GGA-PBEsol predicts that BaSr2Bi2 in P-3m1 has a wavenumber of the lowest-lying optical phonon at the Brillouin zone centre (negative if imaginary) of 55.31 cm^-1, a direction-averaged lattice contribution to the thermal conductivity at room temperature of 1.224 W m⁻¹ K⁻¹, a phonon thermal conductivity κ_ph in the plane normal to c at room temperature of 1.277 W m⁻¹ K⁻¹, a phonon thermal conductivity along the c-axis at room temperature of 1.117 W m⁻¹ K⁻¹ and a mean phonon thermal conductivity κ_ph at room temperature, excluding phonon-isotope scattering of 1.224 W m⁻¹ K⁻¹.

GW (G₀W₀@r²SCAN) predicts that trigonal CaAs2O6 in P-31m, no. 162 has a calculated direct band gap of 6.872 eV.

r²SCAN+D4 gives tetragonal CdMgLa2 in P4/mmm, no. 123 a volume per atom of 30.4 Å3/atom.

HSE predicts that SiC in C2/m (-3.6% uniaxial strain along [100], other dimensions held) has a wavenumber of the lowest-lying optical phonon at the Brillouin zone centre (negative if imaginary) of 225.1 cm^-1.

GGA-PBEsol gives orthorhombic AlGaSrTeSe3 in Aem2, no. 39 a wavenumber of the lowest-lying optical phonon at the Brillouin zone centre (negative if imaginary) of 43.04 cm^-1, a ⟨ε_∞⟩ of 7.035 and a long-wavelength refractive index n_∞ averaged over polarisation directions of 2.652.

GGA-PBEsol gives scheelite-type VYO4 in I41/a, no. 88 (+1% strain applied along the [001] axis) a static dielectric constant κ of 16.6. Experiment gives unstrained VYO4 (I41/amd) a static permittivity of 11.03 (polycrystal, microwave TE01δ resonator).

HSE predicts that TiC in Immm (on the lattice of TiB) has a calculated bandgap energy of 0.00 eV.

HSE gives monoclinic ZnMgCd4Se5Te in Cm, no. 8 (biaxially strained by -1% in the (001) plane) a wavenumber of the lowest-lying optical phonon at the Brillouin zone centre (negative if imaginary) of 35.89 cm^-1.

vdW-DF3-opt1 predicts that rhombohedral Sc2MgC in R-3m, no. 166 (with the lattice vectors of MgSc2O) has a density of states within about 0.2 eV of the Fermi energy of 0.805 states/eV per atom and an average electron speed at the Fermi level of 2.460 10⁵ m/s.

GGA-PBEsol gives trigonal Al4P2AsSb in P3m1, no. 156 a reciprocal of the direction-averaged inverse hole effective mass of 0.279 m_e, a Voigt–Reuss–Hill shear modulus of 37.07 GPa, a Hill Young's modulus E_H of 94.93 GPa, a stiffness matrix element C11 of 126.8 GPa and a stiffness matrix element C12 of 48.98 GPa.

r²SCAN gives monoclinic AlHg2CuSe3S in Cm, no. 8 (remark: doubtful: the gap is so narrow that the bands may be inverted) a reciprocal of the direction-averaged inverse hole effective mass of 0.424 m_e.

r²SCAN predicts that tetragonal SnPdAu in P4/nmm, no. 129 has a crystal density of 12.35 g/cm3, a mean nearest-neighbor separation of 2.744 Å, a lattice constant a of 4.139 Å, a unit cell dimension c of 6.627 Å and an average nearest-neighbor distance at the 8-coordinate Pd site of 2.848 Å.